Computed values

1. YbOs2 (P63/mmc), Y substituting for Yb, 1 in 12: rMS-RPBEl (remark: doubtful: it includes the strain energy of another functional's geometry) substitution energy -0.9 eV
2. CsAgTeCl6 (P312), (11-20) surface, 10.4 Å film: PBEsol ionization energy 6.3 eV
3. L21 Co2MnGa, (1 1 0) surface, 6.0 Å film: PBEsol surface energy 2.4 J/m2
4. PtSbAs (P21/c): SevenNet-l3i5 (machine-learned potential) shear modulus (Hill average) 27.50 GPa, Young's modulus (Hill average) 76.02 GPa, Poisson's ratio (Hill average) 0.382, longitudinal speed of sound in a polycrystal 3.805 km/s, transverse speed of sound in a polycrystal 1.661 km/s, elastic Debye temperature 200.1 K
5. BaAu3Ga2 (P6/mmm): WC (remark: doubtful) density of states within about 0.4 eV of the Fermi level 0.511 states/eV per atom
6. B3 MgSe: r2SCAN+D3(BJ)-ATM volume 26 Å³/atom
7. CdIn2SiAs4 (I-42m): r2SCAN volume 26 Å³/atom
8. HgZn3SSe3 (Cm), (0 1 0) surface, 8.0 Å film: LDA electron affinity 4.5 eV
9. Co3AsO8 (R-3m), Te-for-As substitution (Te_As), 1 in 4: HSE06 density of states within about 0.4 eV of the Fermi level 0.061 states/eV per atom, spin polarisation near the Fermi level -100 %, net spin moment of the cell 7 μB, largest spin moment on one atom 0.671 μB
10. Ta8Rh, (110) film, about 14 Å thick, with Nb for the outermost Ta: HSE06 computed band gap 0.0 eV
11. ErSF (P4/nmm), (1 0 0) surface, 3.7 Å film: PBEsol (remark: not the ground state) ionization energy 6.2 eV
12. Ti4P3 (I-43d), neutral P vacancy defect (Vac_P), 28-atom cell, P-rich: SevenNet-0 (machine-learned potential) formation energy 2.7 eV
13. β-MoB2 (R-3m), Br substituting for B (site 1 of 2), 1 in 16: OFR2 density of states within about 0.4 eV of the Fermi level 0.288 states/eV per atom
14. TiTaW (P3m1), (11-20) surface, 11.3 Å film: PBEsol surface energy 2.6 J/m2
15. Ba2InGaO5 (Ima2), Cd-for-Ga substitution (Cd_Ga), 1 in 4: r2SCAN (remark: doubtful: the moment doesn't fit the electron count, so bands are partly filled on this k-mesh) net spin moment of the cell 0.779 μB, largest spin moment on one atom 0.140 μB
16. Ca4RhAu3 (R-3m): N12 (remark: doubtful: it includes the strain energy of another functional's geometry) formation energy -0.5 eV/atom
17. Fe5Pt4Ni7 (Pmmm): PBEsol lattice constant a 3.620 Å, lattice constant b 3.651 Å, lattice constant c 14.52 Å
18. Ti4AgIn3 (I4/mmm), neutral In vacancy defect (Vac_In) (next to 4 In and 8 Ti), 32-atom cell: PBEsol density of states within about 0.4 eV of the Fermi level 1.122 states/eV per atom
19. CoPd2Ni (P-6m2): r2SCAN lattice constant a 2.675 Å, lattice constant c 8.484 Å
20. Li2O (Pnma), Au substituting for Li (4-fold site), 1 in 32: LDA computed widest gap near the Fermi level 4.268 eV, computed gap between filled and empty levels 4.268 eV; vs expt.: undoped Li2O (Fm-3m): band gap = 8.0 eV
21. DyTaO4 (P2/c): HSE06 (remark: not the ground state) largest spin moment on one atom 4.937 μB
22. TlAsS2 (P-1), isolated sheet, 2 layers: SG4 mean electron effective mass 0.37 m_e
23. Y3Cu7Zn2 (C2/m), neutral Cu vacancy defect (Vac_Cu) (6-fold site), 36-atom cell: HSE06 density of states within about 0.4 eV of the Fermi level 0.461 states/eV per atom
24. YZr2Zn (P4mm), (1 1 0) surface, 4.6 Å film: PBEsol surface energy 1.3 J/m2
25. In2Ga4P3As3 (P-4m2), neutral P interstitial, 24-atom cell, from the pure elements: mBEEF (remark: doubtful: it includes the strain energy of another functional's geometry) formation energy 3.2 eV
26. RaPdO2 (Cmcm), P-for-O substitution (P_O), 1 in 16: HSE06 lattice constant a 6.053 Å, lattice constant b 9.431 Å, lattice constant c 5.412 Å, mean distance from the doped site to its 2 nearest neighbours 2.240 Å, change in volume per atom 3.335 %
27. Pb4STe2Se (I4/mmm): MACE-MPA-0 (machine-learned potential) volume 32 Å³/atom
28. HfZrCoAs, (100)-cut slab, about 10 Å thick (on the ordered crystal's own axes), with Sb for the outermost As: r2SCAN computed band gap 0.0 eV
29. hexagonal YInO3 (P63cm), Te-for-In substitution (Te_In), 1 in 6: r2SCAN+rVV10 computed gap between filled and empty levels 0.000 eV
30. Ba8Bi5Se (I-4), neutral interstitial Ba (Ba_i), 28-atom cell: HLE17 density of states within about 0.4 eV of the Fermi level 0.021 states/eV per atom
31. K2AgCoH6 (P-3m1), (11-20) surface, 11.2 Å film: HSE06 electron affinity 1.6 eV
32. Ag3Br2Cl2 (P-1): HSE06 density of states within about 0.4 eV of the Fermi level 0.251 states/eV per atom